First-principles data

crystal & space group & case & observed & method & remark & result \\
\hline
CuCd$_{2}$GaSe$_{4}$ & I$\bar{4}$2m, No. 121 & - & - & the study of doping limits (r2SCAN, against HSE06's band edges) & - & E$_{CBM}$ − E$_{pin}$ for n-type doping 0.05 eV; p-type pinning energy relative to the VBM 0.46 eV \\
In$_{5}$Te & Cm, No. 8 & - & - & RPBE & +0.25 eV on another face & H adsorption energy minus OH adsorption energy (RPBE) 0.45 eV \\
GdCuPb & P6$_{3}$/mmc, No. 194 & - & - & r2SCAN & - & calculated density 10.28 g/cm3; energy relative to competing phases 67 meV/atom; cohesive energy 4.00 eV atom⁻¹; density of states at the Fermi level 0.23 per eV per atom \\
Mg$_{8}$Al$_{8}$AsO$_{8}$N$_{7}$ & P1, No. 1 & - & - & HSE06 & - & volume 12 Å³/atom \\
Ca$_{2}$PN$_{3}$ & Cmce, No. 64 & (010) face & - & r2SCAN & - & ionization energy 2.3 eV \\
germanium selenide & Cmcm, No. 63 & - & GeSe (Pnma): band gap 1.08 eV (powder, optical reflectance); GeSe (orthorhombic layered, Pnma): smallest direct gap 1.21 eV (300 K, photoreflectance) & HSE06 & - & calculated minimum vertical gap between the valence and conduction bands 1.13 eV; calculated band gap with SOC 0.75 eV \\
Cu$_{16}$Zn$_{8}$Sn$_{7}$MoS$_{32}$ & I$\bar{4}$, No. 82 & - & - & HSE06 & - & calculated bandgap energy 1.4 eV \\
chalcopyrite lithium gallium selenide & - & - & LiGaSe2 (Pna21): density 4.24 g/cm³ (single crystal, calculated from X-ray cell) & r2SCAN+rVV10 & - & calculated density 4.24 g/cm3; energy relative to competing phases -75 meV/atom; cohesive energy 3.56 eV atom⁻¹ \\
MgZn$_{2}$Se$_{3}$ & Cc, No. 9 & Ag$_{Zn}$ & - & the study of a defect (r2SCAN, against HSE06's band edges, with one trapped carrier's self-interaction removed) & - & formation energy of the defect with the Fermi level at mid-gap, under growth conditions that favour it 0.31 eV \\
MgVSi$_{2}$O$_{6}$ & C2/c, No. 15 & - & - & r2SCAN & - & maximum local magnetic moment 2.18 μB; magnetization 0.00 T; ferromagnetic stabilization energy relative to the lowest competing magnetic order -95 meV per magnetic atom \\
Ho3ZnN & Pnma & - & - & r2SCAN & - & calculated density 9.26 g/cm3; energy relative to competing phases -28 meV/atom; density of states at the Fermi level 0.10 per eV per atom \\
Gd2ZrO5 & Cmcm & - & - & HSE06 (on a learned potential's structures, which DFT didn't relax again where its forces were small, with any size correction from that potential's own relaxations, and in HSE06's lattice) & - & HSE06 diffusion barrier for interstitial copper along the most favourable path 1.371 eV \\
ThTaB$_{4}$ & Cmmm, No. 65 & (221) face & - & r2SCAN+rVV10 & - & E$_{surf}$ 2.7 J m-2 \\
Ti6AuSn & Pm-3 & (111) surface & - & r2SCAN & - & E$_{vac}$ − E$_{F}$ 3.7 eV \\
CaYO$_{2}$(O$_{2}$) & Cm, No. 8 & - & - & r2SCAN+rVV10 & - & calculated bandgap energy 0.5 eV \\
HfNbTe$_{4}$ & P$\bar{3}$m1, No. 164 & - & - & r2SCAN+rVV10 & - & shear modulus μ 23 GPa; Young's modulus 55 GPa \\
Pt5InSi & P4/mmm & (111) surface & - & r2SCAN & - & E$_{vac}$ − E$_{F}$ 4.9 eV \\
Sc$_{6}$Rh$_{2}$In & Immm, No. 71 & (110) face & - & r2SCAN & - & E$_{vac}$ − E$_{F}$ 3.8 eV \\
Sm$_{2}$(CN$_{2}$)$_{3}$ & C2/m, No. 12 & - & - & r2SCAN+rVV10 & - & closest approach in energy of the next band to the lowest conduction band in the vicinity of the CBM 1.17 eV; effective electron mass m$_{n}$* in the direction of lowest mass 0.31 m₀; maximum directional electron effective mass 5.41 m₀; magnitude of the exchange splitting of the conduction band edge 0.00 eV; energy separation to the next conduction band at the CBM 1.62 eV; smallest energy separation to the next band among states near the valence band maximum 0.40 eV \\
V$_{5}$CAs$_{3}$ & P6$_{3}$/mcm, No. 193 & (0001) face & - & r2SCAN & - & E$_{vac}$ − E$_{F}$ 4.2 eV \\
Zr$_{8}$Ga$_{4}$CN$_{3}$ & P$\bar{3}$m1, No. 164 & (10$\bar{1}$2) face & - & r2SCAN & - & E$_{surf}$ 1.8 J m-2 \\
NbZnGa2 & P4/mmm & - & - & r2SCAN+rVV10 & - & magnetization M 0.0 μB/atom \\
Ti2MoIn & P4/mmm & - & - & r2SCAN & - & shear modulus μ 62 GPa; Young's modulus 162 GPa \\
Pb3Si2O7 & R-3c & neutral O vacancy, O-rich & - & r2SCAN & - & energy of formation 4.9 eV \\